Simulation summary

Within PET-OMat-S (machine-learned potential), MgVAsP [P-6m2, no. 187] (superlattice with 2/2 periodicity) is found to have a volume of 17.0 Å³/atom.

Within HSEsol, a sheet of Zn2AsBr (two layers, turned 180°, Br over Br) is found to have a theoretical smallest direct gap of 0.530 eV.

RuPtIr₂Co₂ [Pm, no. 6] (superlattice with 1/1 periodicity) was studied in SevenNet-l3i5 (machine-learned potential), where its bulk modulus equals 247 GPa.

HgZnSeTe [Pmm2, no. 25] was studied in Stillinger-Weber (force field), where its volume equals 28.0 Å³/atom.

A 2D form of SnSSe (two monolayers in the same orientation, selenium above tin) was studied in PBE0@PBE, where its theoretical smallest direct gap equals 2.481 eV.

Within r2SCAN meta-GGA, HfWN₂ [P-6m2, no. 187] is found to have a theoretical band gap of 0.00 eV.

La₄Sb₂F₄BrCl [Pmm2, no. 25] (superlattice with 2/2 periodicity) was studied in GGA-PBE, where its density equals 5.970 g/cm³, its mean distance to the nearest neighbour equals 2.760 Å, its lattice constant a equals 4.368 Å, its lattice constant b equals 17.51 Å, its lattice constant c equals 7.204 Å and its mean distance from Cl to its 9 nearest neighbours equals 3.146 Å.

HfZrTi₂Nb₂N₆ [P3m1, no. 156] (superlattice with 2/2 periodicity) was studied in PET-OMAD-S (machine-learned potential), where its volume equals 10.5 Å³/atom.

Within r2SCAN meta-GGA, NiCuAl₂ [P4/mmm, no. 123] is found to have a density of states within about 0.4 eV of the Fermi level of 0.229 states/eV per atom.

Within GGA-PBE, NaLiMgGeO4 [C2/m] (2 + 2 superlattice) (remark: doubtful: it includes the strain energy of another functional's geometry) is found to have a formation energy of -1.99 eV/atom.

A 2D form of MoTe₂ (bilayer, 180° twist, Te on top of Mo) was studied in PBE+D3(BJ), where its lattice constant a equals 3.498 Å, its mean distance to the nearest neighbour equals 2.718 Å, its height between the outermost atoms equals 10.49 Å and its spacing of the two layers' centres equals 6.855 Å.

Within SevenNet-l3i5 (machine-learned potential), Ni₂MnFe [P-6m2, no. 187] (superlattice with 2/2 periodicity) is found to have a formation energy of 0.00 eV/atom.

In the lab, CsCl (Pm-3m) shows a formation enthalpy of -442.8 kJ/mol (298 K). Within r2SCAN meta-GGA, rock-salt CsCl is found to have a formation energy of -2.25 eV/atom.

Within PBE+D3(BJ), a 2D form of NiBr₂ (bilayer, one layer rotated by 180°, Br over deeper-lying Br) is found to have a lattice constant a of 3.639 Å, a mean distance to the nearest neighbour of 2.530 Å, a height between the outermost atoms of 8.880 Å and a spacing of the two layers' centres of 6.056 Å.

FeRuCo₂Ni₂ [Pm, no. 6] (superlattice with 1/1 periodicity) was studied in MACE-MPA-0 (machine-learned potential), where its bulk modulus equals 188 GPa.

Experimentally, SrTiO3 (Pm-3m) has a band gap of 3.3 eV (cubic perovskite, indirect, approximate). cubic perovskite SrTiO₃ was studied in GW (G₀W₀@PBE), where its theoretical band gap equals 3.25 eV.

A 2D form of WSSe was studied in GGA-PBE (remark: doubtful), where its electron affinity equals 3.19 eV.

Within SevenNet-0 (machine-learned potential), NaLiTaNbO6 [R3] (1 + 1 superlattice) is found to have a shear modulus (Hill average) of 49.96 GPa, a Young's modulus (Hill average) of 128.0 GPa, an elastic constant C11 of 167.8 GPa, an elastic constant C12 of 50.59 GPa, an elastic constant C13 of 62.38 GPa and an elastic constant C33 of 191.8 GPa.

In the lab, WMoS4 (alloy, P63/mmc) shows a band gap of 1.4 eV (photoluminescence at ambient conditions). WMoS₄ [P-6m2, no. 187] was studied in mBJ, where its theoretical band gap equals 1.02 eV.

TaAgS₂ [P6₃mc, no. 186] was studied in r2SCAN meta-GGA, where its density of states within about 0.4 eV of the Fermi level equals 0.134 states/eV per atom.

A sheet of Ga2TeSe was studied in PBE+D3(BJ), where its formation energy equals -0.35 eV/atom.

Within GGA-PBEsol, Ta₂CuAgS₄ [P3m1, no. 156] (superlattice with 1/1 periodicity) (remark: doubtful: it includes the strain energy of another functional's geometry) is found to have a formation energy of -0.83 eV/atom.

Within GGA-PBEsol, MnPtTeSe [Pmma, no. 51] (superlattice with 1/1 periodicity) (remark: not the ground state) is found to have a volume of 19.6 Å³/atom.

Within PET-OMat-S+D3(BJ) (machine-learned potential), CdMgZn₂Se₄ [P3m1, no. 156] is found to have an elastic constant C44 of 16.24 GPa and a highest zone-centre vibration of the computed cell of 313.7 cm⁻¹.

In3NPSb [P3m1] was studied in PET-OMat-S (machine-learned potential), where its shear modulus (Hill average) equals 18.73 GPa, its Young's modulus (Hill average) equals 50.24 GPa, its elastic constant C11 equals 73.37 GPa, its elastic constant C12 equals 40.40 GPa, its elastic constant C13 equals 35.84 GPa and its elastic constant C33 equals 109.4 GPa.

Within GGA-PBEsol, MnFeCo₂Pt₂Ni₂ [P4mm, no. 99] (superlattice with 1/1 periodicity) is found to have a density of states within about 0.4 eV of the Fermi level of 0.985 states/eV per atom, a spin polarisation near the Fermi level of -22.07 % and a largest spin moment on one atom of 3.294 μB.

Ta₃Nb₃C₂N₄ [Pmm2, no. 25] (superlattice with 1/1 periodicity) was studied in GGA-PBEsol, where its volume equals 10.8 Å³/atom.

Within GGA-PBE, In₂GaAlSb₄ [Pm, no. 6] is found to have a formation energy of -0.11 eV/atom.

HCdOCl [P6₃mc, no. 186] was studied in GGA-PBE (remark: doubtful), where its hole mass (harmonic mean over directions) equals 1.753 m_e.

Within DFT-LDA, a 2D form of PtSSe (remark: doubtful) is found to have an ionization potential of 6.53 eV.

Within SevenNet-l3i5 (machine-learned potential), Y6AlGaC2 [Fm-3m] (1 + 1 superlattice) is found to have a bulk modulus of 81 GPa.

A 2D form of NiClBr (bilayer, 180° twist, Cl on top of Cl) was studied in PBE+D3(BJ), where its largest spin moment on one atom equals 1.442 μB and its binding energy of the two layers equals 0.231 J/m².